DFT results

At the PBEsol level, HfNi6Ta in P-6m2 (+2% biaxial strain in the (11-20) plane) shows a lattice constant a of 5.189 Å, a lattice constant c of 4.336 Å, a density of 11.89 g/cm³, a mean distance to the nearest neighbour of 2.482 Å, a shortest distance from Ta to its first shell of neighbours of 2.531 Å and a longest distance from Ta to its first shell of neighbours of 2.652 Å.

According to vdW-DF-C09, H2RbTl in P4/mmm (remark: without LO-TO splitting) has a highest zone-center phonon of 730 cm-1.

At the PET-OMat-S (machine-learned potential) level, AlN2Y in P3m1 shows a shear modulus (Hill average) of 41.02 GPa, a Young's modulus (Hill average) of 111.3 GPa, an elastic constant C11 of 181.8 GPa, an elastic constant C12 of 94.22 GPa, an elastic constant C13 of 103.6 GPa and an elastic constant C33 of 197.6 GPa.

According to LDA, MoO12W3 in I4mm (-1% uniaxial strain along [110]) (remark: doubtful) has an electron effective mass of 0.22 m_e.

According to PBEsol, Cd2PbS3 in Cc (Cc order) has a volume of 26.9 Å³/atom.

According to RPBE+D3, Ga2S2Se in P-3m1 (at 1 GPa) has a theoretical band gap of 0.00 eV.

At the PBE level, a sheet of Cl4HgZn (+1.5% uniaxial strain in its plane, at right angles to a shortest lattice vector) shows a lattice constant a of 3.769 Å, a lattice constant b of 6.650 Å, a mean distance to the nearest neighbour of 2.537 Å, a height between the outermost atoms of 2.880 Å, a shortest distance from Zn to its first shell of neighbours of 2.478 Å and a longest distance from Zn to its first shell of neighbours of 2.541 Å.

At the PBE level, Al4CuPt in P4/mmm shows a lattice constant a of 4.220 Å, a lattice constant c of 5.773 Å, a density of 5.921 g/cm³ and a mean distance to the nearest neighbour of 2.546 Å.

At the PBEsol level, N2TaV in P-3m1 shows a formation energy of -1.13 eV/atom.

At the GW (G₀W₀@PBE) level, AlHO2 in Cmc2_1 shows a theoretical band gap of 8.11 eV.

According to PBE, CoFe2Mn in Pmmm (-1.5% uniaxial strain along [100]) has a magnetic moment of 2.02 μB/atom.

According to MACE-MPA-0 (machine-learned potential), CoGe2Pt in P2_1 (remark: doubtful: it relaxed to a cell whose proportions differ from the given one's by over 8%) has a formation energy of -0.18 eV/atom.

At the MACE-MPA-0 (machine-learned potential) level, Mn2NNi2 in Cmmm shows a lowest optical phonon at the zone centre (negative if imaginary) of 59.89 cm⁻¹.

According to PBE, Sc2InGaS6 in P-3m1 has a density of 3.389 g/cm³, a mean distance to the nearest neighbour of 2.541 Å, a lattice constant a of 4.121 Å, a lattice constant c of 15.55 Å and a mean distance from the S site to its first shell of neighbours of 2.596 Å.

At the PBE level, a sheet of GaSe shows a lattice constant a of 3.811 Å, a mean distance to the nearest neighbour of 2.482 Å and a height between the outermost atoms of 4.821 Å.

At the PBE level, Ag3CuIn2Sn2 in Pm (+1.6% biaxial strain in the (100) plane) shows a density of states within about 0.2 eV of the Fermi level of 0.389 states/eV per atom and a mean in-plane stress, positive in tension of 0.795 GPa.

At the LDA (VWN) level, wurtzite BN shows a theoretical band gap of 4.96 eV. Experimentally, BN (h-BN, P63/mmc) has a band gap of 6.1 eV.

According to HSE06, xenotime O4PY has a theoretical band gap of 7.96 eV. As measured, it has an optical gap of 8.55 eV (powder, 7 K, exciton peak in VUV luminescence excitation spectrum).

At the SevenNet-l3i5 (machine-learned potential) level, CrO2Pt in C2/m (+3% uniaxial strain along [001], other dimensions held) (remark: doubtful) shows an energy relative to the unstrained cell of 13.20 meV/atom and a uniaxial stress, positive in tension of 12.52 GPa.

At the MS2 level, LuNbO4 in P-4m2 (remark: doubtful: it includes the strain energy of another functional's geometry) shows a formation energy of -3.00 eV/atom.

According to HSE06@PBE, LaNb2O8Y in P2 has a theoretical band gap of 5.38 eV.

At the PBE+D3(BJ) level, HfS2Se2Sn in P3m1 (on the lattice of TiSnS2Se2) (remark: doubtful: the gap is so narrow that the bands may be inverted) shows a hole mass (harmonic mean over directions) of 0.304 m_e.

According to PBE, H2MoO6Sn in R-3 has a hole mass (harmonic mean over directions) of 1.124 m_e.

At the HSE06@PBE level, Ge2KO3Rb in R-3m (on the lattice of KRbSn2O3) shows a theoretical band gap of 1.96 eV.

At the revPBE level, GaGe2V in R3m shows a formation energy of 0.18 eV/atom.

At the PBE+U level, F3Fe2O in Cmcm (remark: not the ground state) shows a largest spin moment on one atom of 4.203 μB.

According to Stillinger-Weber (force field), β-GaN (+3% biaxial strain in the (110) plane) has an energy relative to the unstrained cell of 24.68 meV/atom and a mean in-plane stress, positive in tension of 11.22 GPa.

At the MACE-MPA-0 (machine-learned potential) level, Fe4P in Pm-3m shows a bulk modulus of 148 GPa.

According to HSE06@PBE, CdH2O2 in P-3m1 (+3% uniaxial strain along [11-20]) has a theoretical smallest direct gap of 3.691 eV.

According to r2SCAN, LiNiF4 in Cmmm has a largest spin moment on one atom of 0.900 μB.

At the LDA+U level, Cu2MgMn3O8 in R-3m shows a magnetic moment of 0.64 μB/atom. In experiments on CuMg0.5Mn1.5O4 (alloy, spinel, Fd-3m), the saturation moment per atom is 0.546 μB (4.2 K, treated at 700 C in N2, cooled very slowly).

At the PBEsol+D3(BJ) level, AsBiSr3 in Pm-3m shows a longitudinal speed of sound in a polycrystal of 3.620 km/s, a transverse speed of sound in a polycrystal of 2.152 km/s and an elastic Debye temperature of 212.3 K.